Calculated properties

## B2 ZnAu (space group Pm-3m, #221)
PET-MAD-S 1.6 (machine-learned potential) results
bulk modulus: 100 GPa
experimental value: bulk modulus = 138.4 GPa (single crystal, from measured elastic constants)

## hexagonal Sn4Ni7 (space group P-6m2, #187)
PET-OMat-S (machine-learned potential) results
G_Hill: 44.91 GPa
Young's modulus E in the Hill approximation: 121.5 GPa
elastic stiffness coefficient c11: 225.5 GPa
elastic stiffness coefficient c12: 144.1 GPa
elastic stiffness coefficient c13: 65.30 GPa
elastic stiffness coefficient c33: 238.6 GPa

## CsCl-type cobalt aluminide
PBEsol results
near-Fermi-level density of states (DOS, window half-width ≈ 0.2 eV): 0.406 states/eV per atom
⟨vF⟩: 2.955 10⁵ m/s
G_Hill: 118.7 GPa
Young's modulus E in the Hill approximation: 295.8 GPa
elastic stiffness coefficient c11: 303.3 GPa
elastic stiffness coefficient c12: 139.5 GPa
experimental value: Young's modulus = 300 GPa

## orthorhombic Mn2BO3F (space group Pnma, #62)
PBE+U results
E_form: -2.56 eV/atom

## orthorhombic ordered In0.75Al0.25Sb (space group Pmm2, #25)
PBE0@PBE results
computed minimum direct energy gap: 1.318 eV

## tetragonal Sn3PbBa2O9 (space group P4/mmm, #123)
MACE-MPA-0 (machine-learned potential) results
E_form: -2.05 eV/atom

## MnCo2Ge (space group Fm-3m)
r²SCAN results
near-Fermi-level density of states (DOS, window half-width ≈ 0.2 eV): 0.332 states/eV per atom
⟨vF⟩: 5.291 10⁵ m/s
spin polarization P close to the Fermi level: 76.52 %
largest on-site spin moment: 3.179 μB
experimental value: ordered moment = 3.25 μB (for Mn, XMCD)

## cubic Nb3HfN4 (space group Pm-3m, #221)
PET-OMAD-S (machine-learned potential) results
mean atomic volume: 10.7 Å3/atom